PBE+U gives CoCsF₆Sc (Imma, orthorhombic) a calculated gap between filled and empty bands at the mesh's k-points, which can be wider than the band gap (0 if under 0.1 eV) of 3.44 eV.
PET-OMat-S (machine-learned potential) gives Ni₂Si₂Y (I4/mmm, tetragonal) (uniaxial strain ∥ [001]: +2%) an energy relative to the unstrained cell of 2.512 meV/atom and a uniaxial stress, positive in tension of 2.748 GPa.
PBEsol predicts that AlGaIn₂O₆ (R3, rhombohedral) has a formation energy of -2.1 eV/atom.
PBEsol gives AlCoRhTi (Pmmm, orthorhombic) a lattice constant a of 2.980 Å, a lattice constant b of 4.140 Å, a lattice constant c of 4.209 Å, a density of 7.568 g/cm³ and a mean distance to the nearest neighbour of 2.550 Å.
PBEsol gives Cl₆Cs₂GaTl (Fm3̄m, cubic) a volume of 30 Å³/atom.
HSE06@PBE gives sodium nitrite (Imm2, orthorhombic) (under +3% shear between [001] and [100]) a calculated band gap of 4.4 eV. In experiments on unstrained NaNO2 (Imm2), the optical gap is 3.14 eV (293 K).
WC gives delafossite silver cobaltite (R3̄m, rhombohedral) a volume of 10 Å³/atom.
PBE predicts that In2PAs (P3m1) has a shear modulus (Hill average) of 26.94 GPa, a Young's modulus (Hill average) of 69.07 GPa, an elastic constant C11 of 91.60 GPa, an elastic constant C12 of 38.27 GPa, an elastic constant C13 of 27.21 GPa and an elastic constant C33 of 106.9 GPa.
GFN1-xTB (tight binding) predicts that copper (biaxial ε∥ = -0.8%, (001) plane) has a volume of 14 Å³/atom. When unstrained Cu (Fm-3m) is measured, the volume is 11.83 Å³/atom (diffraction).
PBEsol gives rock-salt lanthanum monoarsenide (under 1 GPa pressure) a lattice constant a of 6.086 Å, a density of 6.301 g/cm³, a mean distance to the nearest neighbour of 3.043 Å and a shortest distance from La to another atom of 3.043 Å. Experimentally, LaAs (NaCl type (B1), Fm-3m) at ambient pressure has a = 6.13 Å.
LDA predicts that BiCs₂F₆Rb (Fm3̄m, cubic) (remark: without LO-TO splitting) has a highest zone-center phonon frequency of 491 cm-1.
PBEsol predicts that O₆RuSr₂Zr (C2/m, monoclinic) (uniaxial strain ∥ [100]: -0.75%) has a net magnetic moment of 0.2 μB/atom.